At the r2SCAN with independent particles and HSE06's gap, at long wavelengths level, K₂NbO₆Ta (P4mm, #99) (gap: HSE06, wavelength: 589, thickness: 500) shows a static refractive index in the independent-particle approximation of 2.13 and an independent-particle birefringence Δn in the long-wavelength limit of 0.063. When KTa0.5Nb0.5O3 (alloy) is measured, the refractive index is 2.275 (film, at 488 nm).
According to r2SCAN+rVV10 with independent particles and HSE06's gap, at long wavelengths, CaMgO₆Si₂ diopside (gap: HSE06, wavelength: 589, thickness: 500) has a static refractive index in the independent-particle approximation of 1.66 and an independent-particle birefringence Δn in the long-wavelength limit of 0.030. Measurements on CaMgO6Si2 (C2/c) find a refractive index of 1.695 (powder, white light) and a size of the birefringence of 0.029 (diopside, single crystal, natural gem mineral).
According to r2SCAN with independent particles and HSE06's gap, at long wavelengths, Mg₇Mo₁₆O₅₆Ru (P1, #1) (gap: HSE06, wavelength: 589, thickness: 500) has a static refractive index in the independent-particle approximation of 1.97 and an independent-particle birefringence Δn in the long-wavelength limit of 0.084.
According to r2SCAN with independent particles and HSE06's gap, at long wavelengths, RbMgSb (P4/nmm) (gap: HSE06, wavelength: 589, thickness: 500) has a static refractive index in the independent-particle approximation of 2.67 and an independent-particle birefringence Δn in the long-wavelength limit of 0.096.
According to r2SCAN with independent particles and HSE06's gap, at long wavelengths, H₂K₇La₅O₁₀ (C2/m, #12) (gap: HSE06, wavelength: 589, thickness: 500) has a static refractive index in the independent-particle approximation of 1.80 and an independent-particle birefringence Δn in the long-wavelength limit of 0.077.
At the r2SCAN with independent particles and HSE06's gap, at long wavelengths level, Al₂Cd₂O₅ (Cc, #9) (gap: HSE06, wavelength: 589, thickness: 500) shows a static refractive index in the independent-particle approximation of 1.89 and an independent-particle birefringence Δn in the long-wavelength limit of 0.005.
At the r2SCAN with independent particles and r2SCANh's gap, at long wavelengths level, Ca₈Ge₁₅O₄₀Pt (Cm, #8) (gap: own, wavelength: 589, thickness: 500) shows a static refractive index in the independent-particle approximation of 1.92 and an independent-particle birefringence Δn in the long-wavelength limit of 0.095.
According to r2SCAN with independent particles and HSE06's gap, at long wavelengths, B₆LiSi (Cmce, #64) (gap: HSE06, wavelength: 589, thickness: 500) has a static refractive index in the independent-particle approximation of 2.79 and an independent-particle birefringence Δn in the long-wavelength limit of 0.019.
At the r2SCAN with independent particles and HSE06's gap, at long wavelengths level, SrBON (R3c) (gap: HSE06, wavelength: 589, thickness: 500) shows a static refractive index in the independent-particle approximation of 1.86 and an independent-particle birefringence Δn in the long-wavelength limit of 0.107.
At the r2SCAN with independent particles and HSE06's gap, at long wavelengths level, LiO₈Pa₃ (Pm3̄m, #221) (gap: HSE06, wavelength: 589, thickness: 500) shows a static refractive index in the independent-particle approximation of 2.22 and an independent-particle birefringence Δn in the long-wavelength limit of 0.000.
At the r2SCAN with independent particles and HSE06's gap, at long wavelengths level, B₂Ba₂CaN₄ (R3̄m, #166) (gap: HSE06, wavelength: 589, thickness: 500) shows a static refractive index in the independent-particle approximation of 2.05 and an independent-particle birefringence Δn in the long-wavelength limit of 0.039.
At the r2SCAN+rVV10 with independent particles and HSE06's gap, at long wavelengths level, rock-salt FLi (gap: HSE06, wavelength: 589, thickness: 500) shows a static refractive index in the independent-particle approximation of 1.39 and an independent-particle birefringence Δn in the long-wavelength limit of 0.000. Experiment gives FLi (Fm-3m) a refractive index of 1.392 (at 632.8 nm).